First-principles data

compound, symmetry, case, functional, remark, result, experiment
B1 aluminium nitride, -, under biaxial strain of -1.2% in the (001) plane, DFT (PBEsol), -, static dielectric constant 17.9, "unstrained AlN (wurtzite, P63mc): static permittivity = 9.14 (quoted from earlier experiment)"
BaTaN2, R-3m, -, PET-OMat-S (machine-learned potential), -, shear modulus (Hill average) 102.8 GPa; Young's modulus (Hill average) 254.1 GPa; elastic constant C11 312.3 GPa; elastic constant C12 92.31 GPa; elastic constant C13 87.31 GPa; elastic constant C33 288.4 GPa, -
RbSbO2, C2/c, -, r2SCAN+D3(BJ), -, mean electronic relative permittivity 3.480; long-wavelength refractive index (mean over directions) 1.865, -
Zr7Au, P4/mmm, in the Nb7Au lattice, HSE06 hybrid DFT, -, density of states within about 0.2 eV of the Fermi level 0.774 states/eV per atom, -
Sr2ZnO2Br2, C2/m, under biaxial strain of -0.5% in the (100) plane, HSE06 hybrid DFT, -, calculated band gap 5.12 eV, -
CaCu3Ge, P4mm, -, DFT (PBEsol), -, volume 16.6 Å³ per atom, -
ScGaF6, Fm-3m, on the lattice of ScAlF6, HSE06 hybrid DFT, -, calculated band gap 9.70 eV, -
Cu2Ga2Se3S, C2, at 4 GPa, DFT (PBEsol), without LO-TO splitting, highest zone-center phonon frequency 349 cm⁻¹, -
Li2Cd2PSb, R3m, -, SevenNet-0 (machine-learned potential), without LO-TO splitting, highest zone-center phonon frequency 279 cm⁻¹, -
SiGe, Amm2, +1.5% [100]/[001] shear strain, Tersoff (force field), -, energy relative to the unstrained cell 1.032 meV/atom; shear stress 1.029 GPa, -
WNbS2Se2, P-6m2, in the WVS2Se2 lattice, rVV10, without LO-TO splitting, highest zone-center phonon frequency 399 cm⁻¹, -
ScCu4Ga, Cmmm, in the YCu4Ga lattice, DFT (PBEsol), -, "density of states within about 0.2 eV of the Fermi level 0.544 states/eV per atom; Drude plasma energy (mean over directions) 5.873 eV; resistivity times mean free path, ρλ (mean over directions) 9.076 10⁻¹⁶ Ω m²", -
TiNb6Ga, Amm2, -, DFT (PBEsol), -, resistivity at 300 K 52.1 μΩ cm, -
InAl3P4, Amm2, under 3 GPa pressure, r2SCAN meta-GGA, -, lattice constant a 3.900 Å; lattice constant b 7.805 Å; lattice constant c 11.03 Å; density 3.163 g/cm³; mean distance to the nearest neighbour 2.361 Å; shortest distance from In to its first shell of neighbours 2.472 Å, -
Zn2SnO4 (dizinc stannate), I-42m, -, DFT (PBEsol), -, volume 14.3 Å³ per atom, -
InGa2AlO6, R-3, under biaxial strain of +0.75% in the (0001) plane, DFT (PBEsol), -, "energy relative to the unstrained cell 1.745 meV/atom; mean in-plane stress, positive in tension 3.498 GPa", -
Sr4ZnTl, P4/mmm, -, SG4, -, formation energy -0.19 eV per atom, -
ScGaSb2S6, Pm, -, r2SCAN meta-GGA, doubtful: it relaxed to a cell whose proportions differ from the given one's by over 8%; without LO-TO splitting, highest zone-center phonon frequency 388 cm⁻¹, -
cubic Cs2NaAlF6, -, under biaxial strain of +2% in the (001) plane, HSE06 hybrid DFT, -, density 4.319 g/cm³; mean distance to the nearest neighbour 2.141 Å; shortest distance from Al to its first shell of neighbours 1.837 Å; longest distance from Al to its first shell of neighbours 1.839 Å; strain normal to the (001) plane -2.528 %, -
NbPd2, Immm, -, HSE06 hybrid DFT, -, lowest optical phonon at the zone centre (negative if imaginary) 135.6 cm⁻¹, -
ScAl2F9, P-3m1, -, r2SCAN+D3(BJ)-ATM, -, calculated band gap 7.48 eV, -
TaPd2, I4/mmm, -, HSEsol, -, density of states within about 0.2 eV of the Fermi level 0.320 states/eV per atom; mean Fermi velocity 5.949 10⁵ m/s, -
In6NP5, P3m1, -, PET-MAD-S 1.6 (machine-learned potential), -, bulk modulus 71 GPa, -
Cd3ZnS3Te, Pm, under biaxial strain of +0.5% in the (010) plane, DFT-LDA, -, volume 25.1 Å³ per atom, -
In2Al2P3Bi, Amm2, -, HISS, -, calculated band gap 1.01 eV, -
TiP2S6, R3, -, GW (G₀W₀@PBEsol), -, calculated band gap 2.57 eV, -
InTe (indium(II) telluride), Fm-3m, -, DFT (PBEsol), -, density of states within about 0.4 eV of the Fermi level 0.400 states/eV per atom, -
MgSc2In, Fm-3m, -, DFT (PBEsol), -, elastic constant C44 71.60 GPa; Poisson's ratio (Hill average) 0.272, -
WNi4, I4/m, +1% uniaxial strain along [100], r2SCAN meta-GGA, -, "density of states within about 0.2 eV of the Fermi level 0.864 states/eV per atom; energy relative to the unstrained cell 0.639 meV/atom; uniaxial stress, positive in tension 1.932 GPa", -
CrSnO2, P63/mmc, +0.75% biaxial strain in the (11-20) plane, optB88-vdW+U, -, net magnetic moment 0.75 μB per atom, -
ScTaO4 (scandium orthotantalate), I-4m2, -, DD-RSH-CAM, -, calculated band gap 5.15 eV, -
ScAlCO, P63mc, uniaxially strained by -1.6% along [1-100], HSE06+BSE, -, binding energy of the lowest direct exciton 0.342 eV; refractive index at 589 nm with excitons 3.031, -